Calculated properties

r2SCAN+rVV10 run on La8Si3Sb3 (C2, No. 5) finished: volume = 31 Å^3/atom
r²SCAN run on Sc5Ir2Au2 (Cmce, No. 64) finished: volume = 20 Å^3/atom
r²SCAN run on ScMn4Al8 (I4/mmm, No. 139) finished: volume = 15 Å^3/atom [experiment: volume 14.99 Å³/atom (diffraction)]
r²SCAN run on Pt2InSb (Pbcm, No. 57) finished: volume = 20 Å^3/atom
r2SCAN+rVV10 run on Rb3LaBr6 (P21/c, No. 14) finished: volume = 40 Å^3/atom
r²SCAN run on Ag5Rh2F12 (C2/m, No. 12) finished: volume = 15 Å^3/atom
r2SCAN+rVV10 run on NaPuCl5 (C2/c, No. 15) finished: volume = 27 Å^3/atom
r2SCAN+rVV10 run on C3H9N3O2 (P212121, No. 19) finished: volume = 8 Å^3/atom